Computed values

Within optB88-vdW, BaSrHfTiO₆ (#123) (remark: doubtful: it includes the strain energy of another functional's geometry) is found to have an E_form of -3.7 eV per atom.
Within GGA-PBEsol, a 2D sheet of CoSb₂Te₄ (+1.5% in-plane biaxial strain) is found to have a work function φ of 4.2 eV.
ZrTi3O8 (Pmmm) was studied in r²SCAN (remark: doubtful), where its CBM effective mass equals 1.01 mₑ.
TaWSe₂Te₂ (#156) (+1.5% (0001) biaxial strain) was studied in PBE+D3(BJ), where its E(ε) − E(0) equals 3.317 meV/atom and its mean in-plane normal stress in the tension-positive convention equals 1.952 GPa.
Within GGA-PBE, the tantalum vanadium oxide TaVO₄ (#65) (keeping the TaNbO₄ lattice) (remark: doubtful) is found to have a largest atomic spin magnetic moment of 1.711 μB.
W₂Mo₂S₇Se (#156) (-2% (0001) biaxial strain) was studied in SevenNet-l3i5+D3(BJ) (machine-learned potential), where its E(ε) − E(0) equals 12.41 meV/atom and its mean in-plane normal stress in the tension-positive convention equals -5.833 GPa.
NbSnS₂Se₂ (#156) was studied in r2SCAN+D3(BJ), where its atomic volume equals 23 Å3/atom.
Ti5NbC3N3 (P3m1) (-1% uniaxial strain along [1-100]) was studied in GFN1-xTB (tight binding), where its atomic volume equals 9 Å3/atom.
the titanium niobium nitride TiNbN₂ (#123) (+0.8% [001] uniaxial strain) was studied in MACE-MPA-0 (machine-learned potential), where its atomic volume equals 10 Å3/atom.
Al₈AsPSb₆ (#38) (shear strain of +5.4% between the [001] and [100] directions) was studied in mBJ (remark: doubtful), where its hole effective mass mh* harmonically averaged over directions equals 0.388 mₑ.
Within TPSS, Ge₅Si₆ (#15) (6 GPa) is found to have an atomic volume of 17 Å3/atom.
Within GGA-PBEsol, Ga₂B₃N₄P (#44) is found to have a hole effective mass mh* harmonically averaged over directions of 0.379 mₑ.
Within HSEsol, the manganese zinc oxide Mn₂ZnO₄ (#88) (remark: not the ground state) is found to have a largest atomic spin magnetic moment of 3.320 μB.
Within GGA-PBE, NiAgCu₂ intermetallic (#123) is found to have an orientationally averaged unscreened plasma frequency of 5.697 eV, an intraband plasma energy for polarisation parallel to the basal plane of 5.577 eV, an intraband plasma energy for polarisation parallel to the c axis of 5.929 eV, a ρ × λ (directional average) of 9.302 10⁻¹⁶ Ω m², a basal-plane resistivity scaling figure of merit (ρ0λ) of 9.660 10⁻¹⁶ Ω m² and a ρλ product along [001] of 8.659 10⁻¹⁶ Ω m².
Within revPBE, Ag3Ni3Sn2 (P4mm) (remark: doubtful: it includes the strain energy of another functional's geometry) is found to have an E_form of 0.1 eV per atom.
Cd3ZnSe4 (P-43m) was studied in HSEsol, where its theoretical band gap equals 1.6 eV.
Within LDA, RbSrLaMoO₆ (#216) is found to have an atomic volume of 15 Å3/atom.
Within GGA-PBE, magnesium titanate (MgTiO₃) (#221) is found to have a modulus of rigidity (Hill average) of 86.06 GPa, a polycrystalline Young's modulus (Hill) of 222.8 GPa, a stiffness matrix element C11 of 333.1 GPa, a stiffness matrix element C12 of 104.3 GPa and a stiffness matrix element C44 of 71.04 GPa.
Cs₂CdSnBr₂Cl₄ (#139) was studied in r²SCAN, where its E_form equals -1.6 eV per atom.
Within GGA-PBE, cubic zirconium nitride (-0.8% [001] uniaxial strain) is found to have a lowest zone-centre optic mode frequency (negative when imaginary) of 474.7 1/cm.
MgO (Fm-3m) (-2.4% uniaxial strain along [111], other dimensions held) was studied in GW (G₀W₀@PBE), where its theoretical lowest direct bandgap equals 7.813 eV. In the lab, unstrained MgO (Fm-3m) shows a band gap of 7.8 eV.
strontium titanate (SrTiO₃) (#221) (keeping the SrMnO₃ lattice) was studied in HSE, where its theoretical lowest direct bandgap equals 3.853 eV. Experiment gives unstrained SrTiO3 (cubic perovskite, Pm-3m) a smallest direct gap of 3.75 eV (Γ-Γ).
Within MACE-MPA-0 (machine-learned potential), Zn2ZrSiO6 (R3) is found to have an E_form of -2.4 eV per atom.
Within MACE-MPA-0 (machine-learned potential), YMnCo intermetallic (#74) is found to have an atomic volume of 16 Å3/atom.